With DFT (PBEsol), we obtain for tetragonal WMnFeGa (space group P4₂22, #93) an average volume per atom of 12.3 Å³/atom.
Calculations on trigonal Al₃CoNi (space group P3m1, #156) with DFT-LDA yield an average volume per atom of 13.1 Å³/atom.
With DFT (PBEsol), we obtain for orthorhombic MgZn₂Te₃ (space group Imm2, #44) an average volume per atom of 29.7 Å³/atom.
Calculations on hexagonal Hf₅Ta (space group P6̄2m, #189) with r2SCAN-L yield an average volume per atom of 21.6 Å³/atom.
Calculations on In3Ga2BSb6 (space group P3m1) with SG4 yield an average volume per atom of 29.6 Å³/atom.
With DFT (PBEsol), we obtain for scheelite-type scandium vanadate (space group I4₁/a, #88) (ε_[110] = -0.8%, uniaxial) an average volume per atom of 10.3 Å³/atom. Experimentally, unstrained ScVO4 (I41/amd) has a volume of 11.79 Å³/atom (296 K, diffraction).
With MACE-MPA-0 (machine-learned potential), we obtain for trigonal LaGdGeN₂O₂ (space group P3m1, #156) an average volume per atom of 17.4 Å³/atom.
Calculations on monoclinic Mg₂HgZnS₄ (space group Cm, #8) (+3% (010) biaxial strain) with PBEsol+D3(BJ) yield an average volume per atom of 22.3 Å³/atom.
Calculations on orthorhombic In₃GaAl₂P₆ (space group C222, #21) with r2SCAN meta-GGA yield an average volume per atom of 22.9 Å³/atom.
With MS-PBEl, we obtain for CoInSn (space group F-43m) an average volume per atom of 19.2 Å³/atom.
Calculations on tetragonal CrPt₇ (space group I4/mmm, #139) (ε_[001] = -3%, uniaxial) with SevenNet-l3i5 (machine-learned potential) yield an average volume per atom of 15.3 Å³/atom.
Calculations on rock-salt cadmium selenide with rSCAN yield an average volume per atom of 22.9 Å³/atom. Measurements on CdSe (P63mc) find a volume of 28.05 Å³/atom (diffraction).
Calculations on RbLiPb2S3 (space group Cm) with DFT (PBEsol) yield an average volume per atom of 30.8 Å³/atom.
Calculations on rhombohedral Ti₂HfVN₄ (space group R3m, #160) with DFT (PBEsol) yield an average volume per atom of 9.6 Å³/atom.
Calculations on cubic scandium dodecaboride (at 6 GPa) with r2SCAN meta-GGA yield an average volume per atom of 7.6 Å³/atom. As measured, ScB12 (Fm-3m) at ambient pressure has a volume of 7.80 Å³/atom (diffraction).
Calculations on cubic YPo (space group Fm3̄m, #225) with SOGGA11 yield an average volume per atom of 31.7 Å³/atom. When it is measured, the volume is 30.53 Å³/atom (diffraction).